Computed values

| formula | space group | case | measured | functional | remark | result |
|---|---|---|---|---|---|---|
| Y2AgTl | Fm-3m | - | - | r2SCAN | - | volumetric mass density 7.97 g/cc; formation energy ΔE_cp relative to the most competing phases 9 meV per atom; E_coh per atom 3.73 eV/atom; density of states at the Fermi level 0.62 per eV per atom |
| Ga2V3O8 | #15 | - | - | r2SCAN+U | the magnetic order is undecided | highest magnetic moment on any atom 1.48 μB; net magnetization 0.08 T; energy of the lowest non-ferromagnetic order relative to the ferromagnetic state -22 meV per magnetic atom |
| LuBi3O6 | #206 | - | - | r2SCAN | - | G-modulus 11 GPa; Young's modulus of elasticity 31 GPa |
| ZrTi3N | #221 | - | - | r2SCAN | - | G-modulus 69 GPa; Young's modulus of elasticity 181 GPa |
| Zn32Ta15AsO72 | P3 | - | - | r2SCAN | - | volumetric mass density 7.68 g/cc; formation energy ΔE_cp relative to the most competing phases 35 meV per atom; E_coh per atom 5.36 eV/atom |
| RbY3Pt8 | #160 | - | - | r2SCAN | - | elongation of the Wulff shape 1; flatness of the equilibrium crystal shape 1.288; relative area of the most exposed facet family in the Wulff construction 27 %; mean specific surface energy of the Wulff polyhedron 1.07 J/m^2; nanoparticle formation energy (size 5 nm) -0.740 eV/atom; ECS sphericity 0.94 |
| Bi3AsS6 | P21/m | - | - | the single-layer tool (HSE06, on r2SCAN+rVV10's structure) | - | HSE06 energy gap of a single layer in vacuum 1.69 eV |
| NiCu3Al6 | #156 | - | - | r2SCAN | - | incompressibility 125 GPa |
| Sr6HfO8(1 0 0) | #225 | - | - | r2SCAN | - | surface energy per unit area 0.66 J/m^2 |
| LaSb3O9(1 0 -2) | #11 | - | - | r2SCAN | - | surface energy per unit area 0.98 J/m^2 |
| potassium tetrafluoroferrate(III) | #63 | - | - | r2SCAN+U | - | incompressibility 50 GPa |
| ordered MgSn0.5Ge0.5N2 | #31 | - | - | HSE06 | - | theoretical direct band gap 2.76 eV; theoretical energy gap including spin-orbit interaction 2.76 eV |
| CaY2Te4 | #10 | - | - | r2SCAN | - | incompressibility 35 GPa |
| perovskite scandium chromite | - | - | - | r2SCAN | - | theoretical E_gap 2.39 eV |
| FeUO4 | Pca21 | - | - | r2SCAN+U | the crystal is unstable | energy cost of O2 loss 1.58 eV per molecule |
| Ruddlesden–Popper NaNdTiO4 | #129 | - | - | HSE06 | 4f levels left out | theoretical direct band gap 4.35 eV; theoretical energy gap including spin-orbit interaction 4.29 eV |
| Ca4N2S(0 0 1) | #62 | - | - | HSE06, as a correction to r2SCAN+rVV10 | - | HSE06 ionization potential 2.85 eV; HSE06 electron affinity of the most stable surface -0.16 eV |
| Hf7Sn8SiO32 | #69 | - | - | r2SCANh | - | net spin moment 0.00 μB per atom |
| Cd2SbI | #122 | - | - | HSE06 | - | theoretical direct band gap 1.50 eV; theoretical energy gap including spin-orbit interaction 1.26 eV |
| B19 WIr | #51 | - | volume 14.78 Å³/atom (diffraction) | r2SCAN | - | V/N 14.9 A^3/atom |
| Ra3LaMn2O8(0 0 1) | #38 | no spin | - | r2SCAN | - | surface energy per unit area 0.36 J/m^2 |
| PdPtBi2 | P-3m1 | - | - | r2SCAN | - | net spin moment 0.00 μB per atom |
| V3AsN | Cmcm | - | - | r2SCAN | - | net spin moment 0.00 μB per atom |
| Na3CaMnN3 | #12 | - | - | r2SCAN | - | formation enthalpy -0.44 eV/atom |